Computed values

Compound; Symmetry; System; Method; Remark; Result; experiment
La3Au2Si4; C2/m, monoclinic; -; HSE; doubtful: it includes the strain energy of another functional's geometry; formation energy from the elements -0.92 eV per atom; -
Rh2PtAl4; C2/m, monoclinic; -; r²SCAN; -; "a-axis length 7.285 Å; length of lattice vector b 4.194 Å; unit cell dimension c 7.200 Å; volumetric mass density 8.164 g/cm3; ⟨dNN⟩ 2.513 Å; average distance between Rh and its 11 nearest neighbours 2.663 Å"; -
KGaH; C2/m, monoclinic; Cs_K center, 1 out of 24; HSE; doubtful: it includes the strain energy of another functional's geometry; ΔE_sub 0.03 eV; -
TiCo6Si6; P6/mmm, hexagonal; -; HSE; -; magnetization M 0.09 μB/atom; -
InGaSb2; Pmc21; (110) surface, 11.6 Å film; MS2; -; ionization potential 4.61 eV; -
Ba3La4O9; R3, rhombohedral; Y_La center (site 4 of 4), 1 out of 8; MACE-MPA-0 (machine-learned potential); -; ΔE_sub -0.53 eV; -
Fe2Rh2Pt5; Fmmm, orthorhombic; -; r²SCAN; -; "a-axis length 3.906 Å; length of lattice vector b 11.37 Å; unit cell dimension c 11.72 Å; volumetric mass density 16.50 g/cm3; ⟨dNN⟩ 2.662 Å; min. internuclear distance 2.656 Å"; -
ordered SnSe0.25Te0.75; P2/c, monoclinic; Vac_Te (q = 0) center (site 3 of 3), 32-atom supercell, elemental reference states; GGA-PBEsol; doubtful; ΔEf 1.80 eV; -
LiPoO2Br; P21/m; (010) surface, 6.1 Å film; BEEF-vdW; -; ionization potential 6.33 eV; -
La2ScRh4Si3; C222; Cu substituting for Rh (site 2 of 3), 1 in 12; r²SCAN; -; "a-axis length 5.890 Å; length of lattice vector b 5.879 Å; unit cell dimension c 10.58 Å; average nearest-neighbor distance at the 4-coordinate dopant site 2.437 Å; relative change in mean atomic volume -0.025 %"; -
La2CoNiN; P4/mmm, tetragonal; Vac_Ni (q = 0) center, 30-atom supercell, elemental reference states; N12; -; ΔEf 0.39 eV; -
CsY2TlSe4; P-6m2; (11-20) surface, 6.2 Å film; HSEsol; -; computed minimum direct band gap 2.345 eV; -
Hf8Sn; I4/mmm; (100) surface, 18.9 Å film; GGA-PBEsol; -; surface energy per unit area 2.16 J m⁻²; -
Bi3InO6; R-3, rhombohedral; Tl_In center (site 2 of 2), 1 out of 4; r²SCAN; -; "a-axis length 10.37 Å; unit cell dimension c 10.76 Å; average nearest-neighbor distance at the 6-coordinate dopant site 2.273 Å; relative change in mean atomic volume 0.863 %"; -
Ti3Rh2Pd(110) surface; P4/mmm, tetragonal; 8.2 Å thick layer; GGA-PBEsol; -; density of electronic states g(E) within roughly 0.2 eV on either side of the Fermi level 1.174 states/eV per atom; -
W4C3; I4/mmm, tetragonal; Si_C center (site 2 of 2), 1 out of 15; HSE; -; ΔE_sub 3.48 eV; -
Ca2Pt2Ge; Fdd2, orthorhombic; -; HSE12; -; density of electronic states g(E) within roughly 0.4 eV on either side of the Fermi level 0.269 states/eV per atom; -
HgTeSe2; -; As substituting for Se in a sheet, 1 in 24; HSE; -; EA 5.39 eV; -
Mo3Co3Al2; R32, rhombohedral; Sn_Al center, 1 out of 8; r²SCAN; -; "a-axis length 6.991 Å; unit cell dimension c 7.610 Å; average nearest-neighbor distance at the 13-coordinate dopant site 2.809 Å; relative change in mean atomic volume 1.422 %"; -
Ta3W3Mo2; Immm, orthorhombic; -; r²SCAN; -; formation energy from the elements -0.12 eV per atom; -
GaAs; P42/mnm; (100) surface, 13.8 Å film; LDA; -; computed band gap 0.77 eV; bulk GaAs (sphalerite, F-43m): band gap = 1.42 eV (298 K)
Co2AlSi; Fm-3m, cubic; Co_Al (q = 0) center, 32-atom supercell, elemental reference states; GGA-PBEsol; -; ΔEf 1.30 eV; -
Li2ZnSiS4(100) surface; I-4, tetragonal; 11.1 Å thick layer; HISS; -; ionization potential 7.46 eV; -
β-silver aluminum oxide; -; Cu_Al center, 1 out of 8; r²SCAN; -; computed electronic gap between occupied and empty levels 0.365 eV; -
Co3Cu; -; film with its surfaces parallel to the (11-20) planes, parent-cubic {110} orientation, thickness of about 7 Å, with replacement of the outermost copper by palladium; HSE; -; "density of electronic states g(E) within roughly 0.2 eV on either side of the Fermi level 0.262 states/eV per atom; spin polarisation of the electronic states near the Fermi level -2.16 %; largest on-site spin moment 2.205 μB"; -
NiZnGa; P4_2/mmc, tetragonal; Fe_Ni center, doped with 12.5% iron; r²SCAN; -; "a-axis length 4.132 Å; unit cell dimension c 5.177 Å; average nearest-neighbor distance at the 10-coordinate dopant site 2.458 Å; relative change in mean atomic volume 0.029 %"; -
HfPt4S2Se8; Cm, monoclinic; -; LDA; -; density of electronic states g(E) within roughly 0.4 eV on either side of the Fermi level 0.149 states/eV per atom; -
barium dibromide; P31m, trigonal; Vac_Br (q = 0) center (11-fold site), Br-rich limit, 27-atom supercell; r²SCAN; -; ΔEf 4.40 eV; -
ordered Cd0.75Zn0.25S0.75Te0.25(010) surface; Cm, monoclinic; 6.2 Å thick layer; EV93; -; ionization potential 5.49 eV; -
RbH4VO2F4; C2/c; neutral H interstitial, 24-atom cell; sX-LDA; -; "computed electronic gap between occupied and empty levels 0.913 eV; total spin magnetic moment of the cell 5 μB; largest on-site spin moment 2.758 μB"; -
cadmium(II) iodide; P-3m1, trigonal; two-dimensional structure, 4L; HSE03; -; "computed minimum direct band gap 3.275 eV; reciprocal of the direction-averaged inverse hole effective mass 0.863 m₀"; CdI2 (P63mc): smallest direct gap = 3.8 eV (at an unstated temperature, by optical reflectivity, on a single crystal)
ordered Hf0.5Zr0.5S0.75Se1.25; P1, triclinic; -; LDA; -; "computed electronic gap between occupied and empty levels 0.194 eV; computed maximum gap around the Fermi energy 0.247 eV"; -